Compound, Space group, System, Method, Remark, Result, experiment
sodium hexafluorogallate, "R3̄, no. 148", "Ga-site Ge, 1/4 substitution", r2SCAN+rVV10, -, energy of substitution 3.3 eV, -
silver indium telluride(112̄0), "P3m1, no. 156", 6.8-Å-thick slab, PBEsol, -, electron affinity (EA) 4.3 eV, -
RhNi₄Cu₁₅, "P4/mmm, no. 123", -, r2SCAN+rVV10, -, electronic density of states near the Fermi level (within about 0.4 eV) 0.707 states/eV per atom, -
Y₂IrPd₃Ga₄, "P4̄m2, no. 115", "Ir-site Ag, 1/4 substitution", r2SCAN, -, electronic density of states near the Fermi level (within about 0.4 eV) 0.521 states/eV per atom, -
VMn₂Se₃, "Pm, no. 6", "Mn-site Fe (8-fold site), 1/8 substitution", vdW-DF2, -, cell spin magnetic moment 1.085 μ_B; maximum spin magnetic moment on a single atom 3.515 μ_B, -
ordered Sn₀.₁₂₅Ge₀.₈₇₅, "Pm, no. 6", "neutral Ge monovacancy (site 9 of 14), 32 atoms per supercell", r2SCAN, doubtful: a label or description may not fit the structure that was computed, mean outward NN displacement Δr around the defect -0.590 Å; greatest distance moved by any host atom 2.273 Å, -
PtPd₂Te₆, "P3̄m1, no. 164", "neutral O interstitial, 36 atoms per supercell", HSE06, -, electronic density of states near the Fermi level (within about 0.4 eV) 0.352 states/eV per atom, -
La₂PbSnO₆, "R3, no. 146", "neutral La monovacancy (site 2 of 2), 40-atom supercell, referenced to the pure elements", LDA, doubtful: it includes the strain energy of another functional's geometry, defect formation energy 9.7 eV, -
tetragonal strontium titanate, -, "O-site F (6-fold site), dopant: F, 16.7%", LDA, -, calculated largest gap near EF 2.164 eV; calculated electronic gap between occupied and empty levels 0.000 eV, "SrTiO3 (perovskite, I4/mcm): band gap 3.25 eV (single crystal, 8 K, time-gated photoluminescence)"
CrGaSe₃, "P2₁/m, no. 11", "ultrathin sheet, 2-layer slab", BEEF-vdW, -, VBM depth below vacuum 5.7 eV, -
Ti₂AlN MAX phase, -, "N-site F, 1/8 substitution", LDA, -, electronic density of states near the Fermi level (within about 0.4 eV) 0.475 states/eV per atom, -
MgCdZn₂S₄, "I4̄2m, no. 121", "Zn-site Al, 1/8 substitution", PBEsol+D3, doubtful: it includes the strain energy of another functional's geometry, energy of substitution 0.6 eV, -
MAX-phase V₂CGe(112̄0), -, 5.9-Å-thick slab, HSE06, doubtful: it includes the strain energy of another functional's geometry, specific surface energy 2.6 J/m², -
Ta4NbIr5, P4/mmm, -, PBEsol, without LO-TO splitting, ω_max(Γ) 221 cm⁻¹, -
Cd₃Zn₂S₂Se₃(112̄0), "R3m, no. 160", 6.1-Å-thick slab, PET-MAD-S 1.6 (machine-learned potential), -, specific surface energy 0.4 J/m², -
Ga₃Al₅P₇As, "R3m, no. 160", -, r2SCAN, -, lattice constant a 3.885 Å; c-axis lattice parameter 76.13 Å, -
La3Cu2Sn2, Immm, "(100) surface, 4.4 Å film", r2SCAN, -, average nearest-neighbour interatomic distance 2.772 Å; slab thickness between the outermost nuclei 2.969 Å; shortest interatomic contact 2.517 Å, -
ordered Ta₀.₅Nb₀.₅Mo(110), "P4/mmm, no. 123", 6.8-Å-thick slab, r2SCAN, -, specific surface energy 2.9 J/m², -
PbAl₂TiO₆, "C2/c, no. 15", -, HSEsol+SOC, -, calculated band gap Eg 4.5 eV, -
Mn₂FePt₃Ni₆, "P4/mmm, no. 123", "Ni-site Co (next to 4 Mn, 4 Ni and 4 Pt), 1/24 substitution", r2SCAN, -, electronic density of states near the Fermi level (within about 0.4 eV) 0.546 states/eV per atom; degree of spin polarisation around EF -34.23 %; cell spin magnetic moment 63.24 μ_B; maximum spin magnetic moment on a single atom 3.727 μ_B, -
CrMn₃S₆, "R3̄, no. 148", "Mn-site Zn (site 2 of 2), 1/9 substitution", r2SCAN, -, lattice constant a 6.064 Å; c-axis lattice parameter 16.55 Å; average distance from the impurity site to the 6 nearest atoms 2.519 Å; change in average atomic volume -0.303 %, -
hexagonal vanadium disilicide, -, -, PBEsol, -, mean atomic volume 13 A^3/atom, volume 12.82 Å³/atom (diffraction)
FeCo3PtNi3, P2/m, -, PBEsol, -, electronic density of states near the Fermi level (within about 0.4 eV) 1.111 states/eV per atom; degree of spin polarisation around EF -54.20 %; maximum spin magnetic moment on a single atom 2.720 μ_B, -
Fe6Co2N, I4/mmm, "(101) surface, 16.5 Å film", r2SCAN, -, specific surface energy 2.4 J/m², -
Hf₄Ru₇Ge₆, "Im3̄m, no. 229", "Hf-site Nb, 1/8 substitution", PBEsol, -, electronic density of states near the Fermi level (within about 0.4 eV) 0.565 states/eV per atom, -
ordered Ga₀.₆Al₀.₄As(100), "I4̄m2, no. 119", 4.0-Å-thick slab, HSE06, -, calculated Eg^dir 2.537 eV, "Ga0.6Al0.4As (alloy, F-43m): band gap 1.92 eV (film, 296 K, band-edge photoluminescence peak energy, composition by AES)"
MgCd₂HgTe₄, -, "film, in (112̄0) orientation,, ~9 Å thick", HSEsol, -, calculated Eg^dir 2.053 eV, -
Zn4As5P3, P1, -, LDA, -, effective mass of electrons 0.52 m0, -
TaWSi, "Ima2, no. 46", -, vdW-DF-cx, -, electronic density of states near the Fermi level (within about 0.2 eV) 0.721 states/eV per atom, -
Sc₄CdZnO₈, "F4̄3m, no. 216", "neutral H interstitial, 28-atom supercell, referenced to the pure elements", r2SCAN, -, defect formation energy 2.3 eV, -
WAl5, P6322, "Zn substituting for Al (site 1 of 3), 1 in 40", r2SCAN, -, energy of substitution 0.6 eV, -
orthorhombic zinc germanium nitride, "Pna2₁, no. 33", "Zn-site Nb, 1/8 substitution", r2SCAN, "doubtful: the moment doesn't fit the electron count, so bands are partly filled on this k-mesh", cell spin magnetic moment 2.037 μ_B; maximum spin magnetic moment on a single atom 1.394 μ_B, -